First-principles data

Q: What does rVV10 give for C₂H₇N₃O₂ [P1̄]?
A: The volume per atom is 8 Å3/atom.
Measurements on it find a volume of 7.98 Å³/atom (293 K, diffraction).

Task: estimate the r2SCAN meta-GGA result for Pb₅CdSn₂Se₈ [Cm].
Answer: volume per atom 28 Å3/atom

Q: What does rMS-RPBEl give for Ti₃Co₂Cu [P4/mmm]?
A: The calculated band gap E_g is 0.0 eV.

Q: What does DFT (PBEsol) give for K2CuC2O6 [Fdd2] (at 3 GPa)?
A: The magnetic moment is 0.1 μB/atom.

Task: estimate the HSE06 hybrid DFT result for LaY2O4 [Cmcm] (on the lattice of LaSc2O4).
Answer: calculated band gap E_g 0.0 eV

Task: estimate the DFT (PBEsol) result for Al₂GaN₂As [I4mm].
Answer: optical constant n at 193 nm 1.996 and k (193 nm) 2.066

Q: What does GLLB-SC give for CaBiSe₂Br [C2/m]?
A: The electron effective mass m* is 0.35 m0.

Task: estimate the MACE-MPA-0 (machine-learned potential) result for Ba₄NiBiO₈ [Cmmm] (+1.5% uniaxial strain parallel to [001]).
Answer: E(ε) − E(0) 1.166 meV/atom and uniaxial stress σ (positive in tension) 1.453 GPa